Simulation summary

* ordered Hf0.25Zr0.75Se2 (No. 38): PBE0@PBE calculated energy band gap 1.71 eV
* cubic AlLaO3, (001) biaxial strain, ε = +1%: HSE06@PBE calculated minimum direct band gap 5.201 eV; vs expt.: unstrained AlLaO3 (R-3c): band gap 5.6 eV (single crystal, optical measurement)
* MoZrCN (No. 160): PET-MAD-S 1.6 (machine-learned potential) polycrystalline shear modulus in the Voigt-Reuss-Hill approximation 120.5 GPa, Young's modulus E in the Hill approximation 313.7 GPa, elastic stiffness coefficient c11 420.3 GPa, elastic stiffness coefficient c12 196.0 GPa, elastic stiffness coefficient c13 182.2 GPa, elastic stiffness coefficient c33 415.8 GPa
* NbSiC2 (No. 186): PET-MAD-S 1.6 (machine-learned potential) mean atomic volume 12.3 Å3/atom
* ordered Zr0.125Ti0.875Si (No. 38), (100) biaxial strain, ε = -2.4%: PBEsol d_max from Si to its first coordination shell 3.004 Å, lattice strain Δd/d0 of the (100) planes 2.455 %
* ordered Hf0.5Zr0.5O2 (No. 115), (001) biaxial strain, ε = +0.8%: r2SCAN strain energy 2.473 meV per atom, average in-plane stress (σxx + σyy)/2 (tensile > 0) 4.666 GPa
* Zn6S5Se (No. 156): LDA cell length a 3.772 Å, c 18.53 Å, ρ 4.593 g/cc, average nearest-neighbor distance ⟨dNN⟩ 2.300 Å
* 2H-SiC, ε_biax = +1.5% in the (0001) plane, all other strains zero: GFN1-xTB (tight binding) calculated minimum direct band gap 4.245 eV; vs expt.: unstrained SiC (cubic, F-43m): smallest direct gap 6.0 eV (300 K)
* NiIrMn2 (No. 12): SevenNet-0 (machine-learned potential) polycrystalline shear modulus in the Voigt-Reuss-Hill approximation 71.53 GPa, Young's modulus E in the Hill approximation 200.6 GPa, highest Gamma-point phonon wavenumber of the calculated cell 302.1 cm^-1, isotropic Poisson ratio (VRH) 0.403, longitudinal acoustic velocity (polycrystalline average) 5.818 km/s, vt (polycrystal) 2.350 km/s
* hexagonal LaH3O3 (No. 176), in the unit cell of PrH3O3: HSEsol calculated minimum direct band gap 5.374 eV
* BiSnSbSe4 (No. 119): PET-OMAD-S+D3(BJ) (machine-learned potential) mean atomic volume 26.5 Å3/atom
* ordered Mg0.25Cd0.75O (No. 156): PBEsol lowest zone-center optical phonon frequency (negative if imaginary) 39.13 cm^-1